According to optB86b-vdW, AgZn (space group Pm3̄m, no. 221) (constrained to the MnZn lattice) (remark: without LO-TO splitting) has a highest optical phonon frequency at Γ of 236 cm^-1.

In the lab, unstrained ZnS (F-43m) shows a highest zone-centre phonon of 278 cm⁻¹ (at 16 K, by Raman scattering). At the r2SCAN level, wurtzite zinc sulfide (space group P6₃mc, no. 186) (under uniaxial strain of +2.4% in the [112̄0] direction) (remark: without LO-TO splitting) shows a highest optical phonon frequency at Γ of 340 cm^-1.

According to PBE, TaMo₂Si₆ (space group C222, no. 21) has a ρ of 7.160 g/cm³, an average nearest-neighbor distance of 2.559 angstrom, a cell parameter a of 4.712 angstrom, a cell parameter along the b axis of 8.104 angstrom, a cell parameter along the c axis of 6.576 angstrom and a mean bond length between the Mo site and its 10 nearest neighbours of 2.658 angstrom.

At the PET-OMat-S (machine-learned potential) level, GeSc₂SeTe₃ (space group Imm2, no. 44) ((100) in-plane biaxial strain of -2.25%) shows an energy relative to the unstrained structure of 8.641 meV/atom and an average of the two in-plane principal stresses (tension taken as positive) of -2.442 GPa.

According to PBEsol+D3, InGaPAs (space group P3m1) (remark: without LO-TO splitting) has a highest optical phonon frequency at Γ of 330 cm^-1.

At the PBE level, CdZnSSe (space group P3m1, no. 156) (constrained to the HgZnSSe lattice) shows a hole effective mass m_h* harmonically averaged over directions of 0.287 m_0.

At the LDA level, K₃Sb (potassium antimonide) (space group Fm3̄m, no. 225) (pressure: 2 GPa) shows a minimum optical phonon frequency ω_min at the Γ point (imaginary modes negative) of 83.64 cm^-1.

According to PBEsol, YScTaNbO₈ (space group P2, no. 3) (under uniaxial strain of -3.6% in the [001] direction) has a mean atomic volume of 12 Å³ per atom.

According to PET-OMat-S (machine-learned potential), HfTiZr₂O₈ (space group I4̄2m, no. 121) ((001) in-plane biaxial strain of +2.25%) has an energy relative to the unstrained structure of 16.08 meV/atom and an average of the two in-plane principal stresses (tension taken as positive) of 9.887 GPa.

According to mBJ, SnGe₄Si₇ (space group Cm, no. 8) has a calculated energy band gap of 0.7 eV.

According to LDA, Ta₄GeC₃ (space group P4̄3m, no. 215) (remark: without LO-TO splitting) has a highest optical phonon frequency at Γ of 700 cm^-1.

At the LAK level, moschelite (mercurous iodide) (space group I4/mmm, no. 139) shows a hole effective mass m_h* harmonically averaged over directions of 0.611 m_0.

In experiments on unstrained Na0.5Bi0.5TiO3 (alloy, R3c), the optical gap is 3.03 eV (ceramic, direct-gap Tauc plot, UV-visible Tauc plot). According to HSE06, NaBiTi₂O₆ (sodium bismuth titanate) (space group R3, no. 146) (+1.6% [0001] uniaxial strain, lateral dimensions fixed) has a calculated energy band gap of 4.1 eV.

According to PET-OMat-S (machine-learned potential), Y₂ScInN₄ (space group R3m, no. 160) ((0001) in-plane biaxial strain of -1.5%) has an energy relative to the unstrained structure of 7.154 meV/atom and an average of the two in-plane principal stresses (tension taken as positive) of -5.787 GPa.

At the PBE level, Si₂CGe (space group P3m1, no. 156) (under uniaxial strain of -2.25% in the [0001] direction) shows a DOS near E_F (about ±0.4 eV) of 0.155 states/eV per atom, an energy relative to the unstrained structure of 4.796 meV/atom and a uniaxial stress (+ tensile, − compressive) of -4.809 GPa.

At the PBEsol level, a free-standing 2D crystal of SnCuBi₄Te₈ (remark: doubtful) shows a workfunction of 5.3 eV.

At the LDA level, Al₂AsSb (space group Pmn2₁, no. 31) shows a K_0 of 64 GPa.

At the PBE level, GaAlWO₆ (space group P4̄2₁m, no. 113) (remark: without LO-TO splitting) shows a highest optical phonon frequency at Γ of 845 cm^-1.

According to PET-OMAD-S+D3(BJ) (machine-learned potential), RbHg2AsSe (space group I-4m2) has a formation energy from the elements of -0.2 eV/atom.

At the PBEsol level, MgCu2-type SrAl2 (space group Fd-3m) (remark: without LO-TO splitting) shows a highest optical phonon frequency at Γ of 304 cm^-1.

According to PBE+D3(BJ), WMoS₂Se₂ (space group P3m1, no. 156) (-3.6% (0001) biaxial strain, out-of-plane dimension fixed) (remark: doubtful: the gap is so narrow that the bands may be inverted) has a hole effective mass m_h* harmonically averaged over directions of 0.851 m_0.

At the PET-OMat-S (machine-learned potential) level, La₂FeCoO₆ (space group C2/m, no. 12) shows a K_0 of 121 GPa.

At the PBE level, TiWN (space group P31m, no. 157) shows a K_0 of 272 GPa.

According to SevenNet-0 (machine-learned potential), CaMnNiP₂ (space group I4̄m2, no. 119) (remark: doubtful: it relaxed to a cell whose proportions differ from the given one's by over 8%) has a formation energy from the elements of -0.8 eV/atom.